DFT results

At the PBE level, the (110) surface of Mo6C5 in C2/m (8.9 Å film) shows a ⟨d_NN⟩ of 2.012 Å, a z_max − z_min of the slab's atomic positions of 7.470 Å and a closest atom–atom distance of 1.949 Å.
At the PBE level, Ga2Al3As2SbP2 in Cm shows a m_h* (harmonic average over directions) of 0.335 m0, a maximum zone-centre vibrational frequency of the computational cell of 413.2 cm⁻¹ and an E_mix (ref. Ga₂Al₃As₂Sb₃ and Ga₂Al₃As₂P₃, both Cm) of 22.26 meV atom⁻¹.
At the PBE level, IrPtGeSi in P2₁/m shows a unit-cell parameter a of 5.508 Å, a b lattice parameter of 3.652 Å, a unit-cell edge length c of 6.247 Å, a mass density of 12.90 g/cm^3, a ⟨d_NN⟩ of 2.443 Å and a conventional unit-cell parameter β of 90.63 degrees.
At the HSE06@PBE level, the (010) surface of GeSiO4 in P21212 (4.7 Å film) shows a valence band maximum below the vacuum level of 9.04 eV.
At the PET-OMAD-S (machine-learned potential) level, a (001)-oriented surface of rock-salt LuS in Fm3̄m (10.6 Å thick film) shows a γ_surf of 0.29 J/m^2.
According to PBE0@PBE, a (100)-oriented surface of Ga₃PAs₂ in Imm2 (6.0 Å thick film) has a valence band maximum below the vacuum level of 5.90 eV.
According to PBEsol, rock-salt ScN has an average volume per atom of 11.1 Å³ per atom. Experiment gives it a volume of 10.94 Å³/atom (diffraction).
According to PBEsol, a (010)-oriented surface of Ta₂O₅ in Cmmm (6.5 Å thick film) has a γ_surf of 0.78 J/m^2.
At the MACE-MPA-0 (machine-learned potential) level, a (110)-oriented surface of TiTaNbC₃ in I4mm (8.8 Å thick film) shows a γ_surf of 1.90 J/m^2.
According to r2SCAN, Si₂GeSn in Cm has an average volume per atom of 24.1 Å³ per atom.
According to LDA, a thin film exposing the (110) face of ZnS (around 10 angstroms thick, outermost sulfur swapped out for oxygen) has a calculated E_g of 1.12 eV.
According to PBE, a (110)-oriented surface of Ti₂Cd in I4/mmm (6.1 Å thick film) has a ⟨d_NN⟩ of 2.812 Å, a z_max − z_min of the slab's atomic positions of 4.378 Å and a closest atom–atom distance of 2.727 Å.
At the SevenNet-l3i5 (machine-learned potential) level, CoNi in R3̄m shows an average volume per atom of 10.7 Å³ per atom.
According to PBEsol, a S substitutional on As (SAs) (6-fold site) in a sheet of As₂Te₃ (site fraction 1/12) has a unit-cell parameter a of 4.010 Å, a b lattice parameter of 9.977 Å, a thickness d from the bottommost to the topmost atom of 5.915 Å, a ⟨d⟩ from the doped site to its 6 NNs of 2.799 Å and a per-atom area change ΔA/A_0 of 0.470 %.
According to PBEsol, a neutral Ge vacancy (VGe) in W₅Ge₃ in P6₃/mcm (32-atom simulation cell) has a density of states N(E) averaged over approximately E_F ± 0.4 eV of 0.649 states/eV per atom.
According to r2SCAN, a N substitutional on O (NO) (site 3 of 4) in ZnSiO₃ in Imm2 (site fraction 1/30) has an energy of substitution of 4.40 eV.
At the LDA level, CrMnAs₂ in Pmc2₁ (remark: doubtful: it includes the strain energy of another functional's geometry) shows an E_form of -0.26 eV/atom.
According to PBE, Zr₅CuSn₃ in P6₃/mcm has an E_form of -0.55 eV/atom.
According to PBEsol, B₃P₂N in Cmc2₁ has an orientationally averaged electronic relative permittivity ε_r,∞ of 8.654 and a direction-averaged n(0) of 2.942.
At the rSCAN level, α-LiAlO₂ in R3̄m (remark: doubtful: it includes the strain energy of another functional's geometry) shows an E_form of -3.04 eV/atom. In experiments on LiAlO2 (phase not stated), the formation enthalpy is -1188.7 kJ/mol (298 K).
According to r2SCAN, a (010)-oriented surface of RuAs₄ in P2₁/c (10.2 Å thick film) has a ⟨d_NN⟩ of 2.422 Å, a z_max − z_min of the slab's atomic positions of 9.573 Å and a closest atom–atom distance of 2.351 Å.
At the r2SCAN level, a (010)-oriented surface of TiSiN₂O in Cc (8.7 Å thick film) shows a valence band maximum below the vacuum level of 5.27 eV.
At the PET-OMat-S (machine-learned potential) level, a (010)-oriented surface of Pt₂GeSi in Pmc2₁ (12.0 Å thick film) shows a γ_surf of 1.48 J/m^2.
At the PBE level, Na4Li2MnBrCl7 in Pmm2 (far pair) shows a calculated largest energy gap near the Fermi level of 2.431 eV and a calculated energy separation between the highest filled and lowest empty states of 2.431 eV.